Simulation summary

Compound & Space group & Case & Method & Remark & Result & expt. \\
\hline
CS2 & Pnma & - & DD-PBE0+SOC & - & theoretical band gap E$_g$ 4.91 eV & - \\
beta-silicon nitride & - & -2.4% uniaxial deformation along [0001], cell otherwise fixed & LDA & doubtful & m$_e$* 0.78 mₑ & Si3N4 (amorphous): electron mass 0.5 m_e (film, approximate value) \\
Lu3ZrAs4 & Cmmm & on the lattice of Y3ZrAs4 & r²SCAN & - & Debye temperature from elastic constants 310.9 K & - \\
Co-Ni-Ag compound Co$_4$NiAg$_3$ & #166 & lattice parameters set to Co$_4$NiCu$_3$ values & r²SCAN & - & net magnetic moment μ 0.92 μ_B/atom & - \\
LaTeO & #64 & - & r2SCAN+rVV10 & - & theoretical band gap E$_g$ 0.00 eV & - \\
carbon dioxide & #136 & P41212 starting geometry & r2SCAN+D3(BJ)-ATM & - & volume 14.1 Å³/atom & CO2 (Pa-3): volume 14.82 Å³/atom (150 K, diffraction) \\
Ti-Nb-W-Co compound TiNb$_2$WCo$_2$ & #107 & - & HSE06 & - & volume 14.6 Å³/atom & - \\
NaCuMnSe2 & Cm & - & r²SCAN & - & volume 20.7 Å³/atom & - \\
KLaHf$_2$O$_6$ (potassium lanthanum hafnium oxide) & #123 & - & GGA-PBEsol & without LO-TO splitting & maximum zone-center phonon frequency (no LO-TO splitting) 785 cm^-1 & - \\
NiCu5 & R32 & - & r2SCAN+rVV10 & - & heat of formation 0.03 eV per atom & - \\
Hf-Co compound Hf$_5$Co & #65 & lattice parameters set to Nb$_5$Co values & GGA-PBEsol & - & mean density of states in a window of roughly ±0.2 eV centred on E$_F$ 0.906 states/eV per atom & - \\
Sn$_4$PbSe$_5$ (tin lead selenide) & #87 & - & PET-MAD-S 1.6 (machine-learned potential) & - & volume 27.9 Å³/atom & - \\